Compound; Symmetry; Case; experiment; Method; Remark; Result
ordered Sn₁.₅Ge₁.₅N₄; #166; -; -; HSE06+D3(BJ); -; computed bandgap 1.76 eV
Sn₂Ni₂CuAg₃; #6; +2% strain along [001], no Poisson relaxation; -; LDA; doubtful: the average over energy may be far from the value at the Fermi level itself, and can even change the other way; electronic DOS in a window of about ±0.2 eV centered on the Fermi energy 0.467 states/eV per atom
NiCoFe₁₄; #65; (001) in-plane biaxial strain of -1%; -; PBE; -; "a-axis length 5.631 Å; cell length b 7.975 Å; c-axis length 8.117 Å; mass per unit volume 8.195 g cm⁻³; mean nearest-neighbour distance 2.440 Å; smallest first-neighbour distance of cobalt 2.441 Å"
AlIrRuTi; #99; uniaxial [110] strain of -1%; -; PBEsol; -; "energy relative to the unstrained structure 1.655 meV atom⁻¹; uniaxial stress (tension positive) -3.438 GPa"
BiGaI; #164; -; -; PBE+D3(BJ); -; E_form -0.20 eV/atom
Zr12MnCoTe4; P-62m; +1% biaxial strain in the (0001) plane; -; LDA; -; "electronic DOS in a window of about ±0.4 eV centered on the Fermi energy 0.801 states/eV per atom; energy relative to the unstrained structure 2.805 meV atom⁻¹; average in-plane stress (tensile positive) 2.341 GPa"
Pb₂HfSr₃O₉; #65; -; -; SevenNet-0 (machine-learned potential); -; lowest ω_opt(Γ) (< 0 if imaginary) -157.8 1/cm
CsCl-type LiCl; -; -; LiCl (Fm-3m): band gap = 9.4 eV; PBE0@PBE; -; computed bandgap 6.32 eV
Ni₆PtFe; #25; (001) in-plane biaxial strain of -1.5%; -; MACE-MPA-0 (machine-learned potential); -; "energy relative to the unstrained structure 5.910 meV atom⁻¹; average in-plane stress (tensile positive) -5.505 GPa"
Ge₄SSeTe₂; #12; -; -; LDA; -; computed Eg^dir 0.268 eV
Zr₂HfSiO₈; #21; fixed HfZr₂TiO₈ cell; -; PBE; -; computed Eg^dir 3.437 eV
cubic PbTiO3; Pm-3m; started as Pm-3m; -; HSE06; -; computed Eg^dir 2.709 eV
AlGaIn₂O₆; #187; (0001) in-plane biaxial strain of +2%; -; GW (G₀W₀@PBE); -; computed bandgap 2.83 eV
AlYO₃; #74; -; -; PBEsol; without LO-TO splitting; highest Γ-point phonon frequency 760 1/cm
ReWSe₄; #187; -; -; LDA; -; "electronic DOS in a window of about ±0.2 eV centered on the Fermi energy 0.588 states/eV per atom; largest single-site spin moment (m_max) 0.000 μ_B"
Sn₂Cu₃Ni₃; #6; uniaxial [001] strain of -1.5%; -; PBEsol; -; "electronic DOS in a window of about ±0.2 eV centered on the Fermi energy 0.504 states/eV per atom; energy relative to the unstrained structure 1.494 meV atom⁻¹; uniaxial stress (tension positive) -2.479 GPa"
Al₃Cu₂Rh; #42; pressure: 5 GPa; -; PET-OMat-S (machine-learned potential); -; volume 13.6 Å^3/atom
AgSbS₂; #160; -; AgSbS2 (C2/c): volume = 23.17 Å³/atom (diffraction); PBEsol; -; volume 22.8 Å^3/atom
AlGaCO; #186; -; -; PBEsol; -; ΘD (elastic) 654.1 K
VAs2; P6222; on the lattice of VSi2; -; PBEsol; -; electronic DOS in a window of about ±0.2 eV centered on the Fermi energy 0.606 states/eV per atom
Ti₂TaHfSi₄; #25; -; -; PBEsol; -; computed bandgap 0.00 eV
FeAsI; #31; -; -; PBEsol; -; E_form -0.12 eV/atom
graphite (C); #194; (0001) in-plane biaxial strain of +2%; unstrained C (hexagonal graphite, P63/mmc): highest zone-centre phonon = 1588 cm⁻¹ (298 K, E1u mode, infrared-active, infrared reflectance); r2SCAN+rVV10; without LO-TO splitting; highest Γ-point phonon frequency 1459 1/cm
zinc-blende AlN; -; (111) in-plane biaxial strain of +2%; AlN (F-43m): highest zone-centre phonon = 646 cm⁻¹ (film, infrared spectroscopic ellipsometry); PW91; without LO-TO splitting; highest Γ-point phonon frequency 624 1/cm
ordered Cd₀.₂Zn₀.₈Se; #119; (001) in-plane biaxial strain of +2.4%; Cd0.2Zn0.8Se (alloy, zincblende, F-43m): band gap = 2.37 eV (film, 300 K, spectroscopic ellipsometry); PBE; -; computed Eg^dir 0.831 eV
PtS2; P-3m1; -1% biaxial strain in the (0001) plane; PtS2 (P-3m1): highest zone-centre phonon = 343 cm⁻¹ (film, Raman); r2SCAN+rVV10; "doubtful: it relaxed to a cell whose proportions differ from the given one's by over 8%; without LO-TO splitting"; highest Γ-point phonon frequency 348 1/cm
GaN; -; (112̄0) in-plane biaxial strain of -1.2%; -; WC; doubtful: it includes the strain energy of another functional's geometry; energy relative to the unstrained structure -3.368 meV atom⁻¹
wurtzite Si₀.₅Ge₀.₅; -; -; -; MACE-MPA-0 (machine-learned potential); -; bulk modulus 77 GPa
Mn2AlB2 MAB phase; Cmmm; -; -; PET-OMat-S (machine-learned potential); -; E_form -0.50 eV/atom
2H-AlP; -; -; -; BLYP; without LO-TO splitting; highest Γ-point phonon frequency 412 1/cm
SnHfO₄; #8; -; -; PBEsol; -; E_form -2.54 eV/atom
rock-salt ZrC; -; -; C44 = 159.3 GPa (single crystal, 298 K, carbon-deficient, ZrC0.89 to ZrC0.94), Poisson's ratio = 0.2 (face-centred cubic), longitudinal speed of sound = 8.24 km/s (298 K), Debye temperature = 649 K (calorimetric, per gram-atom basis, average or preferred value, low-temperature heat capacity); revPBE; -; "stiffness matrix element C44 149.7 GPa; νH 0.206; polycrystalline longitudinal elastic wave velocity vl 8.108 km s⁻¹; transverse wave speed cT in a polycrystalline solid 4.934 km s⁻¹; ΘD (elastic) 686.5 K"